Calculated properties

compound; symmetry; system; functional; remark; energy of formation [eV per atom]; expt.
AlBN2; R3m; -; PBE+D3; doubtful: it includes the strain energy of another functional's geometry; -1.19; -
Y2AsPO8; I-4m2; -; PBE; -; -2.72; -
Na2PtAs2; Cmcm; -; r²SCAN; doubtful: it includes the strain energy of another functional's geometry; -0.53; -
ordered In0.5Ga1.5O3; R3; -; SevenNet-l3i5 (machine-learned potential); -; -1.73; -
ordered GaSb0.25As0.75; P-43m; -; PBEsol; -; -0.24; -
ordered W0.5Mo0.5O3; Pmc21; nanosheet, 1-layer; optB86b-vdW; doubtful: it includes the strain energy of another functional's geometry; -2.12; -
FeNiB2; P21/m; -; PBE; doubtful: it includes the strain energy of another functional's geometry; -0.34; -
Bi3SbTe6; Pm; nanosheet, 1-layer; PBE+D3(BJ); -; -0.11; -
ordered NiGe0.5Si0.5; P21; -; SevenNet-0 (machine-learned potential); -; -0.32; -
A15 Nb3Sn; Pm-3n; -; PET-MAD-S 1.6 (machine-learned potential); -; -0.22; NbSn0.3333 (alloy, Pm-3n): formation enthalpy -21.59 kJ/mol, or -0.1678 eV/atom (298 K, Knudsen effusion mass spectrometry at high temperature)
Bi3Se2S; P-3m1; -; MACE-MPA-0 (machine-learned potential); -; -0.18; -
ordered CdS0.4Se0.4Te0.2; I-4m2; -; PBE; doubtful: it includes the strain energy of another functional's geometry; -0.56; -